Calculated properties

Task: estimate the GGA-PBEsol result for Hg2 Mg1 S4 Zn1 (space group R3m).
Answer: θ_D from the mean sound velocity 214.5 K

Q: What does GGA-PBEsol give for Ba4 Bi1 I1 Te2 (space group I4/mmm)?
A: The θ_D from the mean sound velocity is 159.4 K.

Task: estimate the GGA-PBEsol result for Cl3 Li1 Sn1 (space group P1).
Answer: θ_D from the mean sound velocity 149.5 K

Q: What does PET-MAD-S 1.6 (machine-learned potential) give for Ag1 As1 Sr1 (space group P63/mmc)?
A: The θ_D from the mean sound velocity is 267.4 K.
In experiments on it, the Debye temperature is 220 K (single crystal, calorimetric, low-temperature Cp/T fit with T^3 and T^5 terms).

Task: estimate the MEAM (force field) result for CoCu (space group R-3m).
Answer: θ_D from the mean sound velocity 408.9 K

Task: estimate the r²SCAN result for Hf3 O1 P1 (space group Cmcm) (on the lattice of Hf3PN).
Answer: θ_D from the mean sound velocity 367.4 K

Q: What does GFN1-xTB (tight binding) give for Ge1 Si7 (space group P-4m2)?
A: The θ_D from the mean sound velocity is 495.0 K.

Q: What does GFN1-xTB (tight binding) give for Al6 As1 P4 Sb1 (space group C222)?
A: The θ_D from the mean sound velocity is 372.8 K.

Task: estimate the GGA-PBEsol result for Cu1 Ti1 Zr1 (space group Cmmm).
Answer: θ_D from the mean sound velocity 362.6 K

Q: What does r²SCAN give for Ag7 Mg1 (space group Fmmm)?
A: The θ_D from the mean sound velocity is 224.4 K.

Q: What does r²SCAN give for KLaSSe (space group R3m)?
A: The θ_D from the mean sound velocity is 255.9 K.

Task: estimate the r²SCAN result for Hf3 Rh1 (space group Cmcm) (on the lattice of Ti3Rh).
Answer: θ_D from the mean sound velocity 306.1 K